Simulation summary

ScMg$_{2}$PO$_{2}$ (I4/mmm) (at 4 gigapascals) was studied in r²SCAN+rVV10, where its near-Fermi-level density of states (DOS, window half-width ≈ 0.2 eV) equals 0.014 states/eV per atom.

Within GGA-PBE, AuCuO$_{2}$ (R$\bar{3}$m) (remark: doubtful) is found to have a near-Fermi-level density of states (DOS, window half-width ≈ 0.2 eV) of 0.796 states/eV per atom.

Within GGA-PBEsol, Ta2VN3 (P-6) (-2.25% biaxial strain in the (0001) plane, other dimensions held) (remark: doubtful) is found to have a near-Fermi-level density of states (DOS, window half-width ≈ 0.2 eV) of 0.174 states/eV per atom.

Se (C2/m) (at 4.5 gigapascals) was studied in GGA-PBEsol (remark: doubtful: the k-mesh, or the interpolation on it, may be too coarse), where its near-Fermi-level density of states (DOS, window half-width ≈ 0.2 eV) equals 0.133 states/eV per atom.

Within r²SCAN, ordered Sn$_{0.5}$Ge$_{0.5}$ (P3m1) is found to have a near-Fermi-level density of states (DOS, window half-width ≈ 0.2 eV) of 0.085 states/eV per atom.

La2MnAlSe6 (P4/mmm) was studied in GGA-PBE (remark: doubtful), where its near-Fermi-level density of states (DOS, window half-width ≈ 0.2 eV) equals 0.150 states/eV per atom, its spin polarization near E$_{F}$ equals 8.78 % and its maximum local spin moment equals 3.263 μ_B.

Ti2ZrMoC4 (C2/m) was studied in GGA-PBE, where its near-Fermi-level density of states (DOS, window half-width ≈ 0.2 eV) equals 0.346 states/eV per atom.

Within LDA, Al$_{2}$NiPt (P2$_{1}$) ((010) biaxial strain, ε = +1.6%) (remark: doubtful) is found to have a near-Fermi-level density of states (DOS, window half-width ≈ 0.2 eV) of 0.228 states/eV per atom.

Ga$_{2}$NAs (R3m) was studied in PBE+SOC, where its near-Fermi-level density of states (DOS, window half-width ≈ 0.2 eV) equals 0.131 states/eV per atom.

Ta2NbGe3Si3 (C2) (+1.5% uniaxial strain along [100]) was studied in MS2, where its near-Fermi-level density of states (DOS, window half-width ≈ 0.2 eV) equals 0.357 states/eV per atom.

Within r²SCAN, PtLaGe (I4$_{1}$md) is found to have a near-Fermi-level density of states (DOS, window half-width ≈ 0.2 eV) of 0.564 states/eV per atom.

Nb$_{3}$Ta$_{3}$CN$_{2}$ (P3m1) ((0001) biaxial strain, ε = -2.25%) was studied in GGA-PBEsol, where its near-Fermi-level density of states (DOS, window half-width ≈ 0.2 eV) equals 0.407 states/eV per atom, its strain energy equals 20.20 meV/atom and its avg. in-plane stress (+ = tension) equals -10.86 GPa.

Within LDA, Ti6GaBSb (P-6) (at 8 GPa) is found to have a near-Fermi-level density of states (DOS, window half-width ≈ 0.2 eV) of 0.641 states/eV per atom.

fcc Ir (Fm-3m) (at 1.5 GPa) was studied in GGA-PBE, where its near-Fermi-level density of states (DOS, window half-width ≈ 0.2 eV) equals 0.967 states/eV per atom, its mean carrier speed at the Fermi energy equals 7.548 10⁵ m/s, its direction-averaged Drude plasma frequency equals 10.41 eV and its directionally averaged resistivity–mean free path product equals 3.739 10⁻¹⁶ Ω m². Experiment gives Ir (Fm-3m) a product of resistivity and mean free path of 3.8 10⁻¹⁶ Ω m² (film, 295 K, by Fuchs' model, Fuchs-Sondheimer fit of resistivity against thickness).

Within GGA-PBE, MgPt3N3F3 (Pm) (-3% biaxial strain in the (001) plane, other dimensions held) is found to have a near-Fermi-level density of states (DOS, window half-width ≈ 0.2 eV) of 0.318 states/eV per atom, a strain energy of 31.12 meV/atom and an avg. in-plane stress (+ = tension) of -12.08 GPa.

Within LDA, TaTiC$_{2}$ (Pmmn) is found to have a near-Fermi-level density of states (DOS, window half-width ≈ 0.2 eV) of 0.305 states/eV per atom.

SnNbS$_{3}$Se (P3m1) was studied in PW91, where its near-Fermi-level density of states (DOS, window half-width ≈ 0.2 eV) equals 0.423 states/eV per atom.

Within GGA-PBE, CdLi (Fd$\bar{3}$m) (in the LiAl lattice) is found to have a near-Fermi-level density of states (DOS, window half-width ≈ 0.2 eV) of 0.297 states/eV per atom and a mean carrier speed at the Fermi energy of 11.03 10⁵ m/s.

Within GGA-PBEsol, Ag$_{3}$Ni$_{2}$Sr (P6/mmm) (remark: doubtful) is found to have a near-Fermi-level density of states (DOS, window half-width ≈ 0.2 eV) of 0.554 states/eV per atom.

Zr$_{2}$CS MAX phase (P6$_{3}$/mmc) (at 2.5 gigapascals) was studied in GGA-PBEsol, where its near-Fermi-level density of states (DOS, window half-width ≈ 0.2 eV) equals 0.191 states/eV per atom.

Within GGA-PBE, AgW$_{2}$ (Fmmm) is found to have a near-Fermi-level density of states (DOS, window half-width ≈ 0.2 eV) of 0.699 states/eV per atom and a mean carrier speed at the Fermi energy of 5.188 10⁵ m/s.

Within rev-vdW-DF2, Sn4SSeTe2 (Pm) (on the lattice of Ge4SSeTe2) (remark: doubtful) is found to have a near-Fermi-level density of states (DOS, window half-width ≈ 0.2 eV) of 0.056 states/eV per atom.

Within GGA-PBE, VO$_{2}$ (Fm$\bar{3}$m) is found to have a near-Fermi-level density of states (DOS, window half-width ≈ 0.2 eV) of 0.622 states/eV per atom, a mean carrier speed at the Fermi energy of 1.497 10⁵ m/s, a spin polarization near E$_{F}$ of 100 % and a maximum local spin moment of 1.013 μ_B.

Within WC, CoRh2NiAl4 (I4mm) is found to have a near-Fermi-level density of states (DOS, window half-width ≈ 0.2 eV) of 0.444 states/eV per atom.

Within GGA-PBEsol, Mo$_{6}$W (R$\bar{3}$) ((0001) biaxial strain, ε = -2%) is found to have a near-Fermi-level density of states (DOS, window half-width ≈ 0.2 eV) of 0.591 states/eV per atom, a strain energy of 17.12 meV/atom and an avg. in-plane stress (+ = tension) of -8.934 GPa.

PdCo$_{2}$Fe$_{3}$ (P4/mmm) was studied in revTPSS, where its near-Fermi-level density of states (DOS, window half-width ≈ 0.2 eV) equals 0.628 states/eV per atom, its spin polarization near E$_{F}$ equals -56.13 % and its maximum local spin moment equals 2.889 μ_B.

Within AM05, NiCoFe$_{2}$ (P2/m) is found to have a near-Fermi-level density of states (DOS, window half-width ≈ 0.2 eV) of 1.013 states/eV per atom, a spin polarization near E$_{F}$ of -67.99 % and a maximum local spin moment of 2.609 μ_B.

Within GGA-PBEsol, SnGaV$_{6}$ (Pm$\bar{3}$) (FM state) is found to have a near-Fermi-level density of states (DOS, window half-width ≈ 0.2 eV) of 1.577 states/eV per atom, a spin polarization near E$_{F}$ of -21.56 % and a maximum local spin moment of 0.199 μ_B.

A sheet of CoFePBr was studied in GGA-PBEsol, where its near-Fermi-level density of states (DOS, window half-width ≈ 0.2 eV) equals 0.640 states/eV per atom.

Within GGA-PBEsol, MoZrN$_{2}$ (P$\bar{6}$m2) ((0001) biaxial strain, ε = -0.75%) is found to have a near-Fermi-level density of states (DOS, window half-width ≈ 0.2 eV) of 0.265 states/eV per atom, a strain energy of 2.588 meV/atom and an avg. in-plane stress (+ = tension) of -4.611 GPa.

CSi$_{7}$ (Amm2) ([010] axis strained uniaxially by +1%) was studied in AM05, where its near-Fermi-level density of states (DOS, window half-width ≈ 0.2 eV) equals 0.108 states/eV per atom.

AlCoNi (I4mm) was studied in LDA, where its near-Fermi-level density of states (DOS, window half-width ≈ 0.2 eV) equals 1.327 states/eV per atom, its mean carrier speed at the Fermi energy equals 2.023 10⁵ m/s, its spin polarization near E$_{F}$ equals -43.01 % and its maximum local spin moment equals 0.422 μ_B.